compound	symmetry	system	theory	remark	result	measured
TiMn2CoO6	R3	-	r2SCAN meta-GGA	-	incompressibility 189 GPa	-
TiBaH4	R-3m	-	GGA-PBEsol	without LO-TO splitting	highest Γ-point phonon frequency 1590 cm^-1	-
HfNb2Ba3O9	P-3m1	-	r2SCAN meta-GGA	-	N(E) within ~0.4 eV of EF 0.246 states/eV per atom	-
Ba2In5Al3	P-4m2	+1.5% biaxial strain in the (001) plane	GGA-PBEsol	doubtful	N(E) within ~0.2 eV of EF 0.343 states/eV per atom	-
copper aluminium ditelluride	R3m	-	HSE06 hybrid DFT	doubtful	calculated bandgap energy 0.28 eV	CuAlTe2 (I-42d): band gap = 2.06 eV
SnFe2	P63/mmc	-	GGA-PBEsol	-	crystal density 9.094 g cm⁻³; average distance from each atom to its closest neighbor 2.530 Å; cell parameter a 4.336 Å; cell length c 5.167 Å; average first-shell bond length around the Fe site 2.742 Å	a = 4.224, c = 5.222 Å (diffraction)
Ga2AuBa	Cmcm	-	HSE06 hybrid DFT	-	ΘD (elastic) 191.6 K	-
CdSnSe2	-	ultrathin sheet	GGA-PBEsol	doubtful	ionization potential 5.01 eV	-
Ni4TaHf3	P4/mmm	-	MACE-MPA-0 (machine-learned potential)	-	atomic volume 15.8 Å3/atom	-
SnAuPd2	P4/mmm	-	HSE06 hybrid DFT	doubtful: it relaxed to a cell whose proportions differ from the given one's by over 8%	N(E) within ~0.2 eV of EF 0.311 states/eV per atom; average electron speed at the Fermi level 7.488 10⁵ m/s; Hill-averaged shear modulus GH 27.90 GPa; Young's modulus (Voigt–Reuss–Hill average) 78.76 GPa; elastic stiffness coefficient c11 211.7 GPa; elastic stiffness coefficient c12 81.03 GPa	-
MoTiCN	R3m	at 6 GPa	r2SCAN meta-GGA	-	volumetric strain -1.853 %	-
GaInSSe	R3m	+1.6% biaxial strain in the (0001) plane	HSE06+D3	-	atomic volume 26.5 Å3/atom	-
TlLaS2	R-3m	-	r2SCAN meta-GGA	-	ΘD (elastic) 213.1 K	-
Zn4Rh8CdMgGe2	I4/mmm	-	r2SCAN meta-GGA	-	N(E) within ~0.4 eV of EF 0.319 states/eV per atom; Hill-averaged shear modulus GH 84.33 GPa; Young's modulus (Voigt–Reuss–Hill average) 219.7 GPa; elastic stiffness coefficient c11 283.5 GPa; elastic stiffness coefficient c12 144.7 GPa; elastic stiffness coefficient c13 139.4 GPa	-
Sb3Ga3N5As	P3m1	+1% biaxial strain in the (0001) plane	DFT-LDA	-	N(E) within ~0.4 eV of EF 0.240 states/eV per atom	-
TiRuPtAl	I-4m2	-	SevenNet-0 (machine-learned potential)	doubtful: it relaxed to a cell whose proportions differ from the given one's by over 8%	incompressibility 200 GPa	-
SnGeCSi5	P222	+3% uniaxial strain along [001]	r2SCAN meta-GGA	-	atomic volume 19.2 Å3/atom	-
Y4La4Ba	I4/mmm	on the lattice of BaSr4Y4	GGA-PBEsol	-	calculated bandgap energy 0.00 eV	-
YMg2SbO6	R3	+1.2% shear strain between [0001] and [1-100]	TASK	-	electron effective mass 0.62 m₀	-
LuBaP2O8	P-3m1	-1% biaxial strain in the (0001) plane	r2SCAN+D4	-	atomic volume 15.3 Å3/atom	-
Zn7MgO8	Cm	+1.6% biaxial strain in the (100) plane	GGA-PBEsol	-	atomic volume 12.0 Å3/atom	-
HgCu2SiSeTe3	Cm	-	GGA-PBEsol	-	N(E) within ~0.2 eV of EF 0.026 states/eV per atom	-
AlFe14Mn	Cmmm	-	optPBE-vdW	-	net magnetization 1.84 μ_B/atom	-
Ga5Ni2Pt2Ru	P4mm	at 2 GPa	DFT-LDA	-	N(E) within ~0.2 eV of EF 0.432 states/eV per atom	-